Computed values

Q: What does WC give for ordered Hf0.6Zr0.4N (space group R-3m) (-1.5% isotropic strain within the (0001) plane)?
A: The density of states within about 0.2 eV of the Fermi energy is 0.330 states/eV per atom.

Task: estimate the r²SCAN result for ZrSiC2 (space group P63mc).
Answer: average volume per atom 13.4 Å³ per atom

Q: What does PBE+U give for MnSiO3 (manganese metasilicate) (space group C2/c)?
A: The ΔE_f is -2.78 eV/atom.
In the lab, MnSiO3 (P-1) shows a formation enthalpy of -302.5 kcal/mol (298 K, crystalline).

Q: What does r2SCAN+D3(BJ) give for CuPt-ordered InGaAs2 (space group R3m)?
A: The average volume per atom is 25.3 Å³ per atom.

Q: What does HSEsol give for ordered KO3Br0.5Cl0.5 (space group R3m) (+1.2% uniaxial strain parallel to [1-100])?
A: The calculated direct band gap is 5.832 eV.

Q: What does MACE-MPA-0+D3(BJ) (machine-learned potential) give for alpha-ZrNCl (space group Pmmn)?
A: The average volume per atom is 20.2 Å³ per atom.
As measured, ZrNCl (R-3m) has a volume of 17.29 Å³/atom (diffraction).

Task: estimate the SevenNet-0 (machine-learned potential) result for ordered GaP0.5Sb0.5 (space group Pmm2).
Answer: relative energy taking the P-4m2 atomic ordering with 33% unlike-species pairs as zero 1.009 meV per atom

Task: estimate the r²SCAN result for PbZrO3 (lead zirconate) (space group Amm2).
Answer: electron band mass 0.35 m0